Computed values

Q: What does LAK give for rhombohedral CaGa2Sb2 in R-3m?
A: The density of states within about 0.2 eV of the Fermi level is 0.043 states/eV per atom.

Task: estimate the rev-vdW-DF2 result for rhombohedral Bi2I2MnP2 in R-3m (-1.5% equibiaxial strain in (0001)).
Answer: strain normal to the (0001) plane 1.023 %

Q: What does PBE0 give for orthorhombic Mo3Se8W in Pmm2 (-1.5% equibiaxial strain in (010))?
A: The computed band gap is 2.00 eV.

Q: What does rVV10 give for trigonal Ga3InTe4 in P3m1?
A: The volume is 32.9 Å³ per atom.

Task: estimate the SevenNet-l3i5 (machine-learned potential) result for rhombohedral MgPbSeTe in R3m.
Answer: elastic constant C44 22.58 GPa, Poisson's ratio (Hill average) 0.300, longitudinal speed of sound in a polycrystal 3.270 km/s, transverse speed of sound in a polycrystal 1.746 km/s and elastic Debye temperature 190.4 K

In experiments on VN (Fm-3m) at ambient pressure, the volume is 8.82 Å³/atom (293 K, diffraction).
Task: estimate the revPBE result for VN in Fm-3m (at 9 GPa).
Answer: volume 8.6 Å³ per atom

Q: What does DFT-LDA give for orthorhombic GeO4Si in Cmmm?
A: The formation energy is -2.61 eV per atom.

Task: estimate the GGA-PBEsol result for monoclinic Co2Fe5Ni3 in P2/m.
Answer: lattice constant a 6.080 Å, lattice constant b 2.481 Å, lattice constant c 7.402 Å, density 8.835 g/cm³, mean distance to the nearest neighbour 2.470 Å and β of the conventional cell 105.3 °